Within PET-MAD-S 1.6 (machine-learned potential), lithium copper bromide (Li4CuBr5) [R3m, No. 160] (+2% uniaxial deformation along [11-20]) is found to have a ΔE vs. the undeformed cell of 0.706 meV per atom and a uniaxial normal stress (compression negative) of 0.455 GPa.
the Ta-Ni compound TaNi7 [C2/m, No. 12] was studied in r2SCAN, where its power reflection coefficient at 589 nm equals 61.66 %, its index of refraction at 589 nm equals 3.185, its 589 nm extinction coefficient equals 3.964, its index of refraction at 193 nm equals 1.076 and its 193 nm extinction coefficient equals 2.111.
Within HSE06+D3(BJ), In2Ga4SeS5 [Cm, No. 8] (under +1.8% shear between [010] and [100]) is found to have a computed band gap E_g of 1.98 eV.
Within PBEsol, Fe4NiGa2 [R-3m] (+0.75% biaxial strain in the (0001) plane) is found to have a computed band gap E_g of 0.00 eV.
CN [Pnnm, No. 58] was studied in WC, where its K_0 equals 347 GPa. Experiment gives CN (Pnnm) a bulk modulus of 365 GPa (single crystal, single-crystal XRD on decompression).
Within MACE-MPA-0+D3(BJ) (machine-learned potential), MgZnGeO4 [Cm] is found to have a K_0 of 149 GPa.
Within LDA, C34H26 [P-1, No. 2] (at p = 1 GPa) is found to have a computed band gap E_g of 1.49 eV.
Within HSE06, scandium bismuth telluride (ScBi2Te4) [R-3m, No. 166] is found to have a computed band gap E_g of 0.00 eV.
the Ba-Cu-Ga compound BaCuGa2 [Cmcm, No. 63] was studied in PET-OMAD-S (machine-learned potential), where its arithmetic mean of the Voigt and Reuss shear moduli equals 22.90 GPa, its Young's modulus E in the Hill approximation equals 59.44 GPa, its polycrystalline Poisson's ratio ν (Hill average) equals 0.297, its longitudinal acoustic velocity (polycrystalline average) equals 3.522 km/s, its transverse acoustic velocity v_T in polycrystalline form equals 1.891 km/s and its Debye characteristic temperature from elastic data equals 224.2 K.
V3GeN [Cmcm, No. 63] (under biaxial strain of +2.4% in the (001) plane) was studied in r2SCAN, where its cell volume per atom equals 12.1 Å^3/atom.
Within r2SCAN, cobalt aluminum silicide (CoAlSi) [Pnma, No. 62] is found to have an E_f of -0.42 eV atom⁻¹.
SiO2 [P212121, No. 19] (under biaxial strain of +1% in the (001) plane) was studied in Tersoff (force field), where its cell volume per atom equals 15.5 Å^3/atom. Measurements on unstrained SiO2 (P212121) find a volume of 15.57 Å³/atom (diffraction).